Calculations on Pd<sub>2</sub>Ni<sub>7</sub> (space group P-31m) with optPBE-vdW yield a net magnetic moment of 0.57 μB/atom.
Calculations on InTiSc<sub>2</sub> (space group P4/mmm) (fixed Sc<sub>2</sub>ZrIn cell) with PET-OMat-S (machine-learned potential) yield a bulk modulus of 54 GPa.
With r2SCAN meta-GGA, we obtain for Al<sub>4</sub>GaP<sub>4</sub>As (space group R3m) a volume of 20.9 Å³/atom.
Calculations on wolframite-type WMgO<sub>4</sub> (space group P2/c) (under uniaxial strain of -0.5% in the [010] direction) with GGA-PBEsol yield a volume of 10.9 Å³/atom. In the lab, unstrained WMgO4 (P2/c) shows a volume of 10.98 Å³/atom (diffraction).
With GGA-PBEsol, we obtain for Cu<sub>4</sub>Al<sub>3</sub> (space group I4/mmm) a volume of 12.7 Å³/atom.
Calculations on YSc4N5 (space group I4/m) with PET-MAD-S 1.6 (machine-learned potential) yield a bulk modulus of 180 GPa.
With rVV10, we obtain for urea phase IV (CH<sub>4</sub>N<sub>2</sub>O) (under 0.5 GPa pressure) a volume of 8.0 Å³/atom.
Calculations on BeCd2SeTe2 (space group Imm2) with HSE06 hybrid DFT (remark: doubtful) yield a hole mass (harmonic mean over directions) of 0.293 m_e.
Calculations on In4Al2Sb3As3 (space group P-4m2) (on the lattice of In4Ga2Sb3As3) with r2SCAN meta-GGA yield a mean distance to the nearest neighbour of 2.644 Å and a mean distance from the Al site to its 4 nearest neighbours of 2.606 Å.
Calculations on SrBaSb<sub>2</sub>O<sub>6</sub> (space group Cm) with LAK (remark: doubtful) yield a hole mass (harmonic mean over directions) of 0.752 m_e.
With r2SCAN meta-GGA, we obtain for BeSe (space group P6<sub>3</sub>/mmc) (under 6 GPa pressure) a hole mass (harmonic mean over directions) of 0.397 m_e.
Calculations on CdHgS<sub>2</sub> (space group R3m) (fixed HgZnS<sub>2</sub> cell) with GGA-PBEsol yield a mean distance to the nearest neighbour of 2.427 Å and a mean distance from the Cd site to its 4 nearest neighbours of 2.425 Å.